Calculated properties

* O1-NiO2: PET-MAD-S 1.6+D3(BJ) (machine-learned potential) volume 9.9 Å³/atom
* Y2GaN3 in P3m1: PET-OMAD-S (machine-learned potential) (remark: without LO-TO splitting) highest zone-center phonon frequency 652 cm-1
* ZnSnO2 in P4mm: PBE+D3(BJ) hole mass (harmonic mean over directions) 1.192 m_e, elastic constant C11 90.74 GPa, elastic constant C12 83.94 GPa, elastic constant C13 9.59 GPa, elastic constant C33 20.30 GPa
* Al2Ga2P3As in Pm, (100)-plane biaxial strain: +1.2%: LDA calculated smallest direct gap 1.198 eV
* In2Te3 in Imm2: PET-OMAD-S (machine-learned potential) volume 34.7 Å³/atom; vs lab value: In2Te3 (F-43m): volume 35.18 Å³/atom (diffraction)
* VTaCN in P3m1: r²SCAN formation energy -0.70 eV/atom
* BiCl3, ultrathin sheet, biaxial in-plane strain ε = -2.4%: GGA-PBEsol energy relative to the unstrained cell 4.019 meV/atom, mean in-plane stress, positive in tension -0.450 N/m
* ZnS in Fm-3m, at 12 GPa: GGA-PBEsol volume 14.4 Å³/atom; vs lab value: ZnS (16-layer polytype, P63mc) at ambient pressure: volume 19.78 Å³/atom (diffraction)
* CoAl2O4 in Fd-3m: MACE-MPA-0 (machine-learned potential) (remark: not the ground state; without LO-TO splitting) highest zone-center phonon frequency 695 cm-1; vs lab value: highest zone-centre phonon 755 cm⁻¹ (single crystal, Raman)
* Ni6PSn2 in P-62m: GGA-PBE density 8.482 g/cm³, mean distance to the nearest neighbour 2.343 Å, lattice constant a 6.518 Å, lattice constant c 3.301 Å, mean distance from the P site to its 9 nearest neighbours 2.274 Å
* GaBP2 in P3m1, (0001)-plane biaxial strain: +0.5%: GGA-PBEsol volume 15.7 Å³/atom
* Pb2TiNbO6 in P4/mmm, on the lattice of Pb2TiVO6: r²SCAN density of states within about 0.2 eV of the Fermi level 0.196 states/eV per atom
* Si2GeSn in P3m1, +2% biaxial strain in the (0001) plane: GGA-PBE lowest optical phonon at the zone centre (negative if imaginary) 58.36 cm⁻¹
* Ga2Ti2Ca in P4/nmm, at the lattice parameters of CaTi2Pb2: SCAN (remark: doubtful) net magnetic moment 0.61 μB/atom
* FeB-type HfSi in Pnma: r²SCAN lattice constant a 6.862 Å, lattice constant b 3.770 Å, lattice constant c 5.221 Å, density 10.16 g/cm³, mean distance to the nearest neighbour 2.575 Å, shortest distance from Hf to its first shell of neighbours 2.700 Å; vs lab value: a = 6.889, b = 3.772, c = 5.223 Å (diffraction, on the paper's own axes), density 10.27 g/cm³ (FeB type)
* wurtzite AlSb: LDA calculated smallest direct gap 0.930 eV; vs lab value: AlSb (zincblende, F-43m): smallest direct gap 2.3 eV (295 K, critical point E0, electroreflectance)
* Hg2SSe in P-4m2, +0.5% strain applied along the [001] axis: r²SCAN energy relative to the unstrained cell 0.042 meV/atom, uniaxial stress, positive in tension 0.107 GPa
* AlInP2 in P-4m2: PBEsol+D3(BJ) volume 22.2 Å³/atom
* HfTaCSi in R3m: GGA-PBEsol volume 14.4 Å³/atom
* ScAlN2 in P3m1, at 6 GPa: GGA-PBE lowest optical phonon at the zone centre (negative if imaginary) 204.8 cm⁻¹, mean electronic relative permittivity 5.857
* Li9P2N in R-3m, (10-10)-plane biaxial strain: +3%: GLLB-SC (remark: doubtful) mean electron effective mass 0.45 m_e
* cubic perovskite PbGeO3: vdW-DF2 (remark: doubtful) density of states within about 0.2 eV of the Fermi level 0.147 states/eV per atom
* NiCo3Si8 in C2/m, (001)-plane biaxial strain: -1%: MACE-MPA-0 (machine-learned potential) volume 12.9 Å³/atom
* GaBN2 in R3m, at 5 GPa: GGA-PBEsol lowest optical phonon at the zone centre (negative if imaginary) 259.4 cm⁻¹
* InB5N6 in Cm: r²SCAN density 4.449 g/cm³, mean distance to the nearest neighbour 1.538 Å, lattice constant a 9.299 Å, lattice constant b 2.609 Å, lattice constant c 8.160 Å, β of the conventional cell 107.5 °
* VZrHfO6 in P3m1: GGA-PBE density of states within about 0.2 eV of the Fermi level 0.339 states/eV per atom, spin polarisation near the Fermi level 100 %, largest spin moment on one atom 1.064 μB
* GaN: PET-OMAD-S (machine-learned potential) volume 11.4 Å³/atom; vs lab value: volume 11.52 Å³/atom (diffraction)
* In2GaAlN4 in Aem2: GFN1-xTB (tight binding) energy relative to the I-4 order 8.082 meV/atom
* AlB4N3As2 in Cm: rev-vdW-DF2 formation energy -0.33 eV/atom
* chalcopyrite SnMgP2: GGA-PBE (remark: without LO-TO splitting) highest zone-center phonon frequency 350 cm-1
* Cu3AuO2 in R-3m, at 2.5 GPa: GGA-PBEsol mean electron effective mass 0.70 m_e
* CoSi in Pnma: GGA-PBE net magnetic moment 0.13 μB/atom